| compound | space group | system | theory | remark | result | experiment |
|---|---|---|---|---|---|---|
| α-quartz SiO2 | P3221 | +2% uniaxial strain along [0001] | DFT-PBE | - | volume per atom 14 Å³ per atom | unstrained SiO2 (P3121): volume = 12.58 Å³/atom (diffraction) |
| Hf2GeSiO8 | I-4m2 | - | DFT-PBEsol | - | ΔHf -2.9 eV/atom | - |
| MnFe2Ni3P2 | C2 | - | DFT-PBE | - | volume per atom 11 Å³ per atom | - |
| ordered ZnS0.75Se0.25 | P3m1 | - | DFT-PBEsol | - | volume per atom 20 Å³ per atom | - |
| InGaN2 | P3m1 | - | DFT-r2SCAN | - | electron band mass 0.08 m0 | - |
| rocksalt NbC | Fm-3m | - | RPBE+SOC | - | mean density of states in a window of roughly ±0.2 eV centred on EF 0.374 states/eV per atom; average Fermi velocity 7.886 10⁵ m/s | - |
| rocksalt ScN | - | - | rev-vdW-DF2 | - | mean density of states in a window of roughly ±0.2 eV centred on EF 0.022 states/eV per atom | - |
| SrCaHfZrO6 | F-43m | - | MACE-MPA-0 (machine-learned potential) | - | ΔHf -3.4 eV/atom | - |
| Ge3Si5 | Amm2 | +2% biaxial strain in the (100) plane | Tersoff (force field) | - | lowest Γ-point phonon frequency excluding acoustic modes (imaginary reported as negative) 124.4 cm⁻¹ | - |
| MgGeO3 | R32 | - | DFT-PBEsol | - | unit cell dimension a 5.012 Å; lattice parameter c 13.36 Å; mass per unit volume 4.966 g cm⁻³; nearest-neighbor distance averaged over all atoms 1.933 Å; min. Mg–1NN distance 1.978 Å; longest Mg–neighbour distance in the first coordination sphere 2.178 Å | MgGeO3 (ilmenite, R-3): density = 4.97 g/cm³ |
| TiPtSi | Pnma | - | PET-OMAD-S (machine-learned potential) | - | ΔHf -1.1 eV/atom | - |
| Mn2BiCl | P3m1 | at p = 6 GPa | r2SCANh | - | maximum local spin moment 4.146 Bohr magnetons | - |
| ZrGe3O8 | Immm | - | DFT-r2SCAN | - | mass per unit volume 5.878 g cm⁻³; nearest-neighbor distance averaged over all atoms 1.909 Å; unit cell dimension a 5.984 Å; unit-cell parameter b 6.337 Å; lattice parameter c 6.512 Å; mean bond length between the Ge site and its 6 nearest neighbours 1.920 Å | - |
| AlSb | - | +4.5% (111) biaxial strain | DFT-PBEsol | doubtful | ε∞ (isotropic average) 13.43 | unstrained AlSb (F-43m): electronic permittivity = 10.2 (optical dielectric constant) |
| Sn2Ge2SSe3 | Pm | +2.4% biaxial strain in the (001) plane, other dimensions held | rev-vdW-DF2 | - | harmonic average of the effective mass of holes over crystal directions 0.287 m0; energy relative to the unstrained structure 6.915 meV per atom; mean biaxial stress (tension positive) 1.831 GPa | - |
| SiSe2 | P6_3/mmc | - | PET-MAD-S 1.6 (machine-learned potential) | - | volume per atom 48 Å³ per atom | SiSe2 (Ibam): volume = 28.25 Å³/atom (diffraction) |